First-principles data

## Ga6P3As2Sb (P-4m2)
r2SCAN results
mean atomic volume: 22.4 Å³/atom

## In2AsN (P4/mmm)
PBEsol results
mean atomic volume: 18.0 Å³/atom

## TaNbMo$_{4}$ (P$\bar{3}$m1, #164)
r2SCAN results
mean atomic volume: 16.3 Å³/atom

## AuZn5 (P-62m), -0.5% biaxial strain in the (0001) plane
PBEsol results
mean atomic volume: 14.2 Å³/atom

## Y$_{6}$TeS$_{12}$ (R$\bar{3}$, #148)
PBEsol results
mean atomic volume: 23.1 Å³/atom

## LaPd$_{2}$Au$_{2}$Ag (Imm2, #44)
PBEsol results
mean atomic volume: 18.8 Å³/atom

## Cd$_{4}$ZnSe$_{2}$Te$_{3}$ (R3m, #160)
AM05+U results
mean atomic volume: 30.9 Å³/atom

## PtInSi (F$\bar{4}$3m, #216)
PBEsol results
mean atomic volume: 19.0 Å³/atom

## Mo$_{2}$W$_{2}$Se$_{3}$S$_{5}$ (Cm, #8)
PET-OMAD-S+D3(BJ) (machine-learned potential) results
mean atomic volume: 17.3 Å³/atom

## InN (F-43m), +1.2% uniaxial strain along [111]
r2SCAN results
mean atomic volume: 15.8 Å³/atom
experimental value: unstrained InN (P63mc): volume 15.39 Å³/atom (diffraction)

## Ca$_{2}$Rh$_{3}$As (R$\bar{3}$m, #166)
LDA results
mean atomic volume: 16.7 Å³/atom

## TaNbCo$_{3}$Cu (R3m, #160)
HSE06 results
mean atomic volume: 12.6 Å³/atom

## MnPd$_{2}$ (Immm, #71)
HSE06 results
remark: not the ground state
mean atomic volume: 15.4 Å³/atom

## Au$_{2}$Cu$_{2}$SnSb (I4mm, #107), +2% biaxial strain in the (001) plane
HSE06 results
mean atomic volume: 18.9 Å³/atom

## La3ZrO (Pm-3m)
AM05 results
mean atomic volume: 25.1 Å³/atom

## PtPd$_{2}$In$_{3}$ (P4/mmm, #123)
SG4 results
mean atomic volume: 17.2 Å³/atom

## CaCu$_{2}$SiS$_{4}$ (I$\bar{4}$2m, #121), +1.6% uniaxial strain along [100]
BLYP results
mean atomic volume: 21.4 Å³/atom

## La2AgIn3 (Cm)
PBEsol results
mean atomic volume: 26.3 Å³/atom

## SnCaN2 (I-42d, no. 122)
PET-OMAD-S (machine-learned potential) results
mean atomic volume: 15.4 Å³/atom

## Cs$_{3}$Ag$_{2}$Cl$_{2}$Br$_{3}$ (I4/mmm, #139), +2% uniaxial strain along [110]
r2SCAN+SOC results
mean atomic volume: 37.8 Å³/atom

## FeCoS2 (P-4m2)
HSE06+D3(BJ) results
mean atomic volume: 14.4 Å³/atom

## HfNb2O7 (Pa-3)
PET-MAD-S 1.6+D3(BJ) (machine-learned potential) results
mean atomic volume: 19.0 Å³/atom

## TlAlNAs (R3m, #160)
PET-OMat-S (machine-learned potential) results
mean atomic volume: 19.4 Å³/atom

## Si$_{7}$C (P$\bar{4}$m2, #115), -2.4% biaxial strain in the (110) plane
Tersoff (force field) results
mean atomic volume: 16.7 Å³/atom